ordered Hf0.5Zr0.5O2 in P21/c, #14 by LAK -> volume 12.9 A^3/atom
Pt2Mo-type VNi2 in Immm by MEAM (force field) (remark: doubtful: it relaxed to a cell whose proportions differ from the given one's by over 8%) -> volume 12.1 A^3/atom; vs expt.: volume 11.57 Å³/atom (diffraction)
KTiZrSnO6 in Cm by DFT (LDA) -> volume 19.1 A^3/atom
PtPd3Si2Ge2 in Cmc21 by DFT-r2SCAN -> volume 15.5 A^3/atom
3R-TaS2 in R3m by PBE+rVV10L -> volume 19.7 A^3/atom; vs expt.: TaS2 (Fmm2): volume 35.06 Å³/atom (diffraction)
InGaN2 in P3m1 by PET-MAD-S 1.6+D3(BJ) (machine-learned potential) -> volume 13.3 A^3/atom
germanium-I by SevenNet-0 (machine-learned potential) -> volume 23.8 A^3/atom; vs expt.: volume 22.63 Å³/atom (diffraction)
Li2TaSbO6 in R-3, #148 by DFT-r2SCAN -> volume 10.5 A^3/atom
In2Ga4PSb3As2 in Pm, #6 by DFT (LDA) -> volume 26.3 A^3/atom
Bi2Se3 in C2/m by r2SCAN+D4 -> volume 29.3 A^3/atom; vs expt.: Bi2Se3 (R-3m): volume 28.38 Å³/atom (diffraction)
NaCl-type stannous selenide by DFT-PBEsol -> volume 26.3 A^3/atom; vs expt.: volume 27.27 Å³/atom (diffraction)
Ag4BrCl3 in P-43m by PET-MAD-S 1.6 (machine-learned potential) -> volume 27.8 A^3/atom